Calculated properties

Task: estimate the optB88-vdW result for Y₂O₂Te (yttrium oxytelluride) in I4/mmm (+2% biaxial strain in the (110) plane).
Answer: volume 20 Å³ per atom

Task: estimate the HSE06 result for As₃S₄SbTe₂ in Cm.
Answer: volume 33 Å³ per atom

In the lab, unstrained V3Si (Pm-3n) shows a volume of 13.30 Å³/atom (diffraction).
Task: estimate the CHGNet 0.3.0 (machine-learned potential) result for A15 trivanadium silicide in Pm-3n (-0.5% uniaxial strain along [110]).
Answer: volume 13 Å³ per atom

Q: What does SOGGA give for Al₂Fe₆O in Fm-3m (spins parallel)?
A: The volume is 11 Å³ per atom.

Q: What does vdW-DF2 give for PdRu₆Sn₄ in P3m1 (remark: doubtful)?
A: The volume is 19 Å³ per atom.

Task: estimate the r2SCAN result for CdLaAu2Zn2 in P-3m1.
Answer: volume 21 Å³ per atom

Q: What does MS1 give for SrPbH2O2ClBr in P3m1 (-0.8% uniaxial strain along [11-20])?
A: The volume is 20 Å³ per atom.

Task: estimate the PBEsol result for BaIrMgSr in R3m.
Answer: volume 36 Å³ per atom

Q: What does HSE06 give for Al₂CuIr in Cmme (at 3 GPa)?
A: The volume is 13 Å³ per atom.

Task: estimate the r2SCAN result for C₂Ge₅Si₄Sn₃ in R3m.
Answer: volume 21 Å³ per atom

Task: estimate the PBEsol result for Sr4Li3Sn in Pmm2.
Answer: volume 36 Å³ per atom

Task: estimate the SevenNet-l3i5 (machine-learned potential) result for GeMnZr in I4/mmm (+2.25% uniaxial strain along [001]).
Answer: volume 17 Å³ per atom

Q: What does r²SCAN+D3(BJ) give for CaCuO₂ in P2₁/m?
A: The volume is 12 Å³ per atom.

Task: estimate the r2SCAN result for CoTa in P4/mmm.
Answer: volume 14 Å³ per atom

In the lab, unstrained In2W3O12 (Pbcn) shows a volume of 18.38 Å³/atom (diffraction).
Q: What does HSE06 give for In2W3O12 in Pbcn (+1.5% biaxial strain in the (001) plane)?
A: The volume is 19 Å³ per atom.

Q: What does SCAN+rVV10 give for InGa3Sb2As2 in P3m1?
A: The volume is 27 Å³ per atom.

Q: What does r2SCAN give for AlCaIrTi in P4₂22?
A: The volume is 17 Å³ per atom.

Task: estimate the WC result for Hg₄Se₂Te₃Zn in R3m.
Answer: volume 32 Å³ per atom

Task: estimate the HSE06 result for S₂SeTeZn₄ in Pm (-1.6% biaxial strain in the (001) plane).
Answer: volume 22 Å³ per atom

When unstrained ScSe (Fm-3m) is measured, the volume is 20.09 Å³/atom (diffraction).
Q: What does WC give for rock-salt scandium monoselenide in Fm-3m (-3% biaxial strain in the (111) plane)?
A: The volume is 19 Å³ per atom.

Q: What does HISS+SOC give for La4PdAg3 in Pmm2?
A: The volume is 29 Å³ per atom.

Task: estimate the r2SCAN result for Hg₃Se₂Te in Cmc2₁ (-2% uniaxial strain along [001]).
Answer: volume 31 Å³ per atom

Q: What does LDA give for GaNiPdRh in F-43m (-2% biaxial strain in the (001) plane)?
A: The volume is 13 Å³ per atom.

Task: estimate the PBEsol result for Al₃IrMo₃Pt in R3.
Answer: volume 15 Å³ per atom

Task: estimate the HSE06 result for ordered Cd₀.₄Zn₀.₆Se in I-4m2 (+1.2% biaxial strain in the (001) plane).
Answer: volume 26 Å³ per atom

Measurements on LiO2Y (P21/c) find a volume of 12.87 Å³/atom (diffraction).
Q: What does r2SCAN give for LiO₂Y in P6₃/mmc?
A: The volume is 15 Å³ per atom.

Experiment gives unstrained CoPt3 (Pm-3m) a volume of 14.06 Å³/atom (diffraction).
Q: What does PBEsol give for L12 CoPt₃ (-1% uniaxial strain along [001])?
A: The volume is 14 Å³ per atom.

Q: What does HSE06 give for In8Sb2AsP3 in Pm?
A: The volume is 24 Å³ per atom.

Task: estimate the r²SCAN+D3(BJ) result for MoSeTe in Pm (-1.5% biaxial strain in the (001) plane).
Answer: volume 23 Å³ per atom

Q: What does r2SCAN give for As₂CsHMoO₉ in P2₁/c?
A: The volume is 17 Å³ per atom.

Q: What does PBEsol give for PbS₂Te₃Zn₄ in Cm?
A: The volume is 26 Å³ per atom.

In experiments on unstrained VSi2 (P6422), the volume is 12.82 Å³/atom (diffraction).
Q: What does PBEsol give for hexagonal vanadium disilicide (-1% uniaxial strain along [0001])?
A: The volume is 12 Å³ per atom.